Computed values

MACE-MPA-0 (machine-learned potential) predicts that SnPt₄Sc₅ [P4/mmm] (uniaxial strain ε = +2.4% along [100]) has a volume of 19.1 Å³/atom.
DFT-PBEsol gives tellurium [R3̄] (under 2 GPa pressure) a volume of 30.8 Å³/atom. As measured, Te (P3121) at ambient pressure has a volume of 33.99 Å³/atom (diffraction).
DFT-PBEsol gives InCd₆Sb [I4/mmm] a volume of 23.1 Å³/atom.
optB88-vdW predicts that PbSiP2 [P3m1] (-4.5% biaxial strain in the (0001) plane) has a volume of 25.0 Å³/atom.
hybrid DFT (HSE06) gives Rh2NiAl4 [R-3m] a volume of 14.1 Å³/atom.
MACE-MPA-0 (machine-learned potential) predicts that Ni₃Pt₅Fe₂ [C2/m] has a volume of 13.7 Å³/atom.
PET-OMat-S (machine-learned potential) gives Pb3S2Se [P63/mmc] a volume of 34.3 Å³/atom.
DFT-PBEsol predicts that Cu₅Al₂Ni [Pmmm] has a volume of 11.9 Å³/atom.
PET-OMat-S (machine-learned potential) gives AlGa₆N₂P₅ [Cm] a volume of 17.8 Å³/atom.
HSE06+D3 predicts that C₁₀H₁₀O₄Te₂ [P1̄] has a volume of 11.6 Å³/atom.
DFT-PBEsol gives SnZnMn₆N₂ [P4/mmm] a volume of 10.8 Å³/atom.
DFT-PBEsol predicts that Sn7S2Se2Te3 [C2/m] has a volume of 27.5 Å³/atom.